TaZrC<sub>2</sub> [P4mm] by optB88-vdW => calculated energy band gap 0.00 eV
ScSb<sub>2</sub>Se<sub>2</sub>S<sub>2</sub>Br [C2/m], ε = +2% along [010], all other strain components zero by optB88-vdW => calculated energy band gap 1.15 eV
Mg2HgZn3Te6 [P3m1] by HSEsol => calculated energy band gap 1.39 eV
pyrochlore Lu2Ti2O7 [Fd-3m] by r2SCAN+D3(BJ)+SOC => calculated energy band gap 3.05 eV
SnPb<sub>2</sub>SeS<sub>2</sub> [C2/c] by DFT-HSE06 => calculated energy band gap 0.40 eV
Sr2Au2AsPO8 [Amm2] by M11-L => calculated energy band gap 1.87 eV
ordered HfTe<sub>0.5</sub>Se<sub>0.5</sub> [Pc] by DFT-PBEsol => calculated energy band gap 0.00 eV
Zr<sub>2</sub>Cu<sub>4</sub>Se<sub>5</sub>S [Cm] by DFT-HSE06 => calculated energy band gap 1.23 eV
GaZnAgSr [Cm] by DFT-HSE06 => calculated energy band gap 0.00 eV
K<sub>3</sub>ClBr<sub>2</sub> [P-3m1], under an applied pressure of 0.5 GPa by r2SCAN+D4 => calculated energy band gap 5.27 eV
MoWS<sub>3</sub>Te [P3m1] by HSE12s => calculated energy band gap 0.34 eV
Sc<sub>4</sub>Ba<sub>3</sub>O<sub>9</sub> [R-3], +1.5% (11-20) biaxial strain by DD-r2SCANH => calculated energy band gap 5.88 eV
B2 AlRh, -2% (110) biaxial strain by HSE03 => calculated energy band gap 0.00 eV
Al<sub>2</sub>Ni<sub>3</sub>Ti [P4/mmm] by MS1 => calculated energy band gap 0.00 eV
LuNbN2 [P63/mmc] by HISS => calculated energy band gap 0.70 eV
In<sub>2</sub>NiAgAu<sub>2</sub> [C2] by DFT-HSE06 => calculated energy band gap 0.00 eV
Zr<sub>3</sub>SSe<sub>5</sub> [P3m1], -1% (0001) biaxial strain by HSE06+D3(BJ) => calculated energy band gap 0.60 eV
GaInBP<sub>3</sub> [P3m1], +1% (0001) biaxial strain by DFT-HSE06 => calculated energy band gap 0.84 eV
MnTi<sub>3</sub>Mo<sub>2</sub> [R-3m], lattice parameters set to Ta<sub>2</sub>Ti<sub>3</sub>Mn values by DFT-HSE06 => calculated energy band gap 0.00 eV
Mo<sub>2</sub>YLaN<sub>6</sub> [Pm], uniaxial strain ∥ [001]: -1.2% by M06-HF => calculated energy band gap 7.92 eV
Tl2HSeBr [P21/m], -1.2% biaxial strain in the (001) plane by M05-2X => calculated energy band gap 4.45 eV
Cu<sub>2</sub>BaGeS<sub>4</sub> [P3<sub>1</sub>21], under an applied pressure of 1 GPa by DFT-HSE06 => calculated energy band gap 2.46 eV [experimental value: Cu2BaGeS4 (P3121) at ambient pressure: band gap 2.49 eV (UV-vis diffuse reflectance)]
PdKRbCl<sub>4</sub> [Pmmm] by AM05 => calculated energy band gap 1.57 eV
CrB<sub>4</sub> [Immm], uniaxial strain ∥ [100]: -0.8% by DFT-HSE06 => calculated energy band gap 0.00 eV
Zr3NiPdCuAl3 [P-6] by AM05 => calculated energy band gap 0.00 eV
NiNb<sub>2</sub> [I4/mcm], +2.4% (100) biaxial strain, out-of-plane dimension fixed by LAK => calculated energy band gap 0.00 eV
BeBaGeO<sub>4</sub> [Cm], lattice parameters set to BaBeSiO<sub>4</sub> values by DFT-r2SCAN => calculated energy band gap 4.79 eV
CuYOTe [P4/nmm] by DFT-HSE06 => calculated energy band gap 2.14 eV
In3GaTe2SeS [Cm] by HSE06+D3(BJ) => calculated energy band gap 1.14 eV
Ru3Ir [Pmm2] by HISS => calculated energy band gap 0.00 eV
SnNa<sub>2</sub>TeO<sub>6</sub> [R3], uniaxial strain ∥ [0001]: -1% by MGGAC => calculated energy band gap 3.78 eV
Hf2TiS4Se2 [Cm] by HSE06+D3(BJ) => calculated energy band gap 0.91 eV